Simulation summary

Cu₅Ga [Cmmm, no. 65] / DFT (PBEsol) / V/N: 11.8 Å3/atom
BeCd2O3 [Imm2], -1.6% biaxial strain in the (001) plane / HSE06 hybrid DFT / V/N: 12.2 Å3/atom
CuV [P4/mmm, no. 123] / PET-OMat-S (machine-learned potential) / V/N: 12.6 Å3/atom
Pb2SeTe [P4/nmm], +2.4% biaxial strain in the (001) plane / GFN1-xTB (tight binding) / V/N: 29.5 Å3/atom
ordered Mg₀.₂₅Zn₀.₇₅O [Cmmm, no. 65], -2.4% uniaxial strain along [100] / DFT (PBEsol) / V/N: 9.6 Å3/atom
Al₂Cd₃O₆ [I4/mmm, no. 139], at 6 GPa / DFT (PBEsol) / V/N: 10.9 Å3/atom
O₆SbTeTl [P312, no. 149] / r2SCAN0 / V/N: 16.5 Å3/atom
CsO₂Sc [R3̄m, no. 166] / PET-MAD-S 1.6 (machine-learned potential) / V/N: 16.2 Å3/atom
ordered Mg₀.₄Zn₀.₆S₀.₆Se₀.₄ [Cm, no. 8] / BLYP / V/N: 24.2 Å3/atom
zinc-blende ZnS / PBEsol+U+D3(BJ)-ATM / V/N: 19.0 Å3/atom [observed: volume 19.84 Å³/atom (diffraction)]
C₂Hf₃N₂Nb [Cmmm, no. 65] / DFT (PBEsol) / V/N: 11.5 Å3/atom
InSnZn₆ [P6̄m2, no. 187] / MACE-MPA-0 (machine-learned potential) / V/N: 18.6 Å3/atom
Ba₂O₆SeSr [Fm3̄m, no. 225] / DFT-LDA / V/N: 14.0 Å3/atom
Hg4Se3Te [Amm2] / r2SCAN meta-GGA / V/N: 31.0 Å3/atom
CHf₄N [I4̄m2, no. 119] / PET-OMAD-S (machine-learned potential) / V/N: 15.8 Å3/atom
AuEuMg₂ [Cmcm, no. 63] / HSE06 hybrid DFT / V/N: 25.7 Å3/atom
Cu₃LaO₆Y₂ [C2/m, no. 12] / r2SCAN meta-GGA / V/N: 16.2 Å3/atom
C₄HfSnTi₂ [P3m1, no. 156] / r2SCAN meta-GGA / V/N: 14.4 Å3/atom
indium oxide (In₂O₃) [Pnnm, no. 58] / DFT (PBEsol) / V/N: 17.7 Å3/atom [observed: In2O3 (R-3c): volume 12.61 Å³/atom (diffraction)]
YAgSe2 [C2/m] / DFT-LDA / V/N: 24.0 Å3/atom
Al₂InN₆Sc₂Y [Cm, no. 8] / HSE06 hybrid DFT / V/N: 11.1 Å3/atom
sodium indate (NaInO₂) [I4̄2d, no. 122] / r2SCAN meta-GGA / V/N: 15.4 Å3/atom
GeIn₂La₃ [P3̄m1, no. 164] / r2SCAN meta-GGA / V/N: 29.2 Å3/atom
V7Ru [Im-3m] / r2SCAN-L / V/N: 13.3 Å3/atom
Cu₆TaVZn₄ [I4/mmm, no. 139], at 15 GPa / MACE-MPA-0 (machine-learned potential) / V/N: 12.0 Å3/atom
AlAs₂B₄Sb₃ [Imm2, no. 44], +0.75% uniaxial strain along [001] / HSE06 hybrid DFT / V/N: 18.0 Å3/atom
chalcopyrite magnesium germanium arsenide, at 1.5 GPa / r2SCAN meta-GGA / V/N: 24.1 Å3/atom
hafnium trisulfide (HfS₃) [P2₁/m, no. 11], +3% uniaxial strain along [100] / DFT-LDA / V/N: 19.5 Å3/atom
CdCsI₆Y [P312, no. 149] / vdW-DF3-opt2 (remark: doubtful: it relaxed to a cell whose proportions differ from the given one's by over 8%) / V/N: 47.5 Å3/atom
Br₂H₂I₃In [P1, no. 1] / rVV10 / V/N: 32.5 Å3/atom
zinc telluride (ZnTe) [Pnma, no. 62] / DFT (PBEsol) (remark: doubtful: the cell may not be fully relaxed) / V/N: 32.2 Å3/atom [observed: ZnTe (F-43m): volume 28.22 Å³/atom (diffraction)]
D019 Fe₃Sn [P6₃/mmc, no. 194] / HSE06 hybrid DFT / V/N: 14.8 Å3/atom [observed: volume 13.98 Å³/atom (diffraction)]